First-principles data

## HgTe (mercury telluride) in Pnma, orthorhombic
r²SCAN+rVV10 results
mean atomic volume: 32.4 Å³/atom
observed: HgTe (F-43m): volume = 33.50 Å³/atom (diffraction)

## RbNaS in P63/mmc
r²SCAN+rVV10 results
calculated density: 2.78 g/cc
E_coh: 2.91 eV atom⁻¹